First-principles data

compound & symmetry & case & functional & result & measured \\
\hline
monoclinic Pd$_{2}$Ni$_{2}$SiGe$_{3}$ & No. 6 & +3% [100] uniaxial strain & AM05 & average DOS within approximately ±0.2 eV of the Fermi level 0.366 states/eV per atom & - \\
InN & F-43m & -3% biaxial strain in the (001) plane & r2SCAN & E(ε) − E(0) 13.46 meV atom⁻¹; average of the two in-plane principal stresses (tension taken as positive) -4.635 GPa & - \\
orthorhombic TaOSe & No. 31 & - & PBE & E$_{form}$ -1.41 eV per atom & - \\
tetragonal TiO$_{2}$ & No. 137 & - & r2SCANh & theoretical direct band gap 3.781 eV & TiO2 (anatase, I41/amd): smallest direct gap 3.98 eV (experiment quoted from earlier work) \\